DFT results

Crystal, Space group, experiment, Functional, Result
Na2ThF6, P321, -, r2SCAN+rVV10, atomic volume 12.8 Å^3/atom
GeS3Sn, #9, GeS3Sn (P21/c): volume 24.47 Å³/atom (diffraction), r2SCAN+rVV10, atomic volume 26.1 Å^3/atom
S6Ti2Zr, #12, -, r2SCAN+D4, lowest optical phonon frequency at Γ 65 1/cm; wavenumber of the highest vibrational mode at the Brillouin zone center with TO–LO splitting 384 1/cm
Br5Cs3Hg, #140, -, r2SCAN+rVV10, density 4.72 g/cm^3; E_hull (compound itself excluded from the hull) 1 meV atom⁻¹; cohesive energy 2.74 eV per atom
BaBiI, #129, -, r²SCAN, net magnetization 0.00 μB/atom
barium aluminum tantalate, #225, -, r²SCAN, ion-clamped dielectric constant 4.31; lowest optical phonon frequency at Γ 141 1/cm; wavenumber of the highest vibrational mode at the Brillouin zone center with TO–LO splitting 782 1/cm; mean polar phonon frequency 252 1/cm
LiH2SeI, Pmma, -, HSE06, theoretical bandgap energy 4.26 eV
PaTaRe2, Fm-3m, -, "PET-OMat, Reuss's bound at 300 K (on a structure that the potential relaxed and DFT didn't)", MLFF Reuss bound on the bulk modulus at room temperature 199 GPa
B7Be16Hf6, #225, -, r²SCAN, density 7.63 g/cm^3; E_hull (compound itself excluded from the hull) 451 meV atom⁻¹; cohesive energy 5.00 eV per atom; density of states at the Fermi energy 0.20 per eV per atom
CaO6PbTi2, #6, -, r2SCAN+rVV10, net magnetization 0.00 μB/atom
SnVS2, P63/mmc, -, r²SCAN, net magnetization 0.00 μB/atom
ZrI3, P63/mcm, -, "r2SCAN+rVV10, for the best-conducting or the mean polarisation", lowest plasmon excitation energy (polarization-averaged or polarized along the best-conducting direction) 1.55 eV
WO3, P21/c, WO3 (phase not stated): band gap 2.6 eV (direct), HSE06, theoretical bandgap energy 3.13 eV
Al2Li2Re, #166, -, GGA-PBE, E_form -0.09 eV per atom
sodium metathioantimonite, #166, -, r²SCAN, smallest principal value of the conduction-band effective mass tensor 0.20 mₑ; effective electron mass mn* in the direction of largest mass 2.61 mₑ; electron density-of-states effective mass 0.43 mₑ; energy separation to the next conduction band at the CBM 1.21 eV; minimum interband spacing to the next-higher band over near-edge electron states 1.10 eV; mh* along the lightest direction 0.83 mₑ
Cl5Sn2Tl, #140, -, r2SCAN+rVV10, density 4.73 g/cm^3; E_hull (compound itself excluded from the hull) -17 meV atom⁻¹; cohesive energy 3.22 eV per atom